First-principles data

YPd2Si2 (I4/mmm) by LAK -> V/N 17.5 Å3/atom
potassium lanthanum sulfide (R-3m, rhombohedral) by GW (G0W0@PBE) -> computed band gap 4.09 eV; vs experiment: KLaS2 (R-3m): band gap = 3.82 eV (doped, band edge in photoluminescence excitation)
Al2PSb (P-4m2, tetragonal) by DFT-PBEsol -> C13 50.50 GPa, C33 100.1 GPa, C44 45.11 GPa, νH 0.273, theoretical Vickers hardness (Hv, empirical model) 5.434 GPa, polycrystalline longitudinal sound velocity 5.734 km s⁻¹
2H-tin disulfide (P-3m1, trigonal), (0001) in-plane biaxial strain of +2%, no out-of-plane cell relaxation by PBE+D3(BJ) -> reciprocal of the direction-averaged inverse hole effective mass 0.449 m_0, energy difference ΔE with respect to the unstrained lattice 7.927 meV atom⁻¹, avg. in-plane stress (+ = tension) 2.887 GPa
YSeH (P-6m2, hexagonal), +0.8% axial strain in the [11-20] direction by DFT (r2SCAN) -> V/N 16.7 Å3/atom
β-silicon carbide, (001) in-plane biaxial strain of +0.5% by DFT-PBEsol (remark: doubtful: the result may have an error that comes from the set-up or the analysis) -> electron effective mass m* 0.29 m_0; vs experiment: unstrained SiC (cubic, F-43m): electron mass = 0.345 m_e (average mass at X valley)
scheelite-type barium molybdate by PET-OMAD-S (machine-learned potential) -> C44 26.42 GPa, νH 0.323, polycrystalline longitudinal sound velocity 4.281 km s⁻¹, aggregate shear-wave velocity VS 2.188 km s⁻¹, Debye temperature from elastic constants 286.9 K; vs experiment: Debye temperature = 295 K (calorimetric, relaxation calorimetry at very low temperatures)
Zr3TiNi4Sn4 (P-43m) by DFT-PBE -> formation energy per atom -0.66 eV per atom
ZnMgBeTe3 (P3m1, trigonal) by DFT-PBEsol -> ρ_calc 4.820 g/cm3, average nearest-neighbor distance 2.557 angstrom, a-axis length 4.250 angstrom, length of lattice vector c 10.60 angstrom, mean distance d_avg of the 4 nearest atoms from the Mg site 2.733 angstrom
HgMgS2 (P-4m2, tetragonal) by SevenNet-l3i5 (machine-learned potential) -> formation energy per atom -0.76 eV per atom
Al3Ag (P-6m2, hexagonal) by optB88-vdW -> V/N 17.2 Å3/atom
Zn4Te3Se (P-43m, cubic) by DFT-PBEsol -> V/N 26.5 Å3/atom
MgCdSe2 (P-4m2) by DFT (LDA) -> V/N 26.3 Å3/atom
SrBa3 (Fm-3m, cubic) by PET-OMAD-S (machine-learned potential) -> K0 9 GPa
rock salt lithium bromide (Fm-3m, cubic), at 10 GPa by DFT (LDA) -> computed band gap 5.45 eV; vs experiment: LiBr (Fm-3m) at ambient pressure: band gap = 7.9 eV
Al2SrGe2 (P-3m1, trigonal), in the SrAl2Si2 lattice by DFT-PBE -> computed band gap 0.00 eV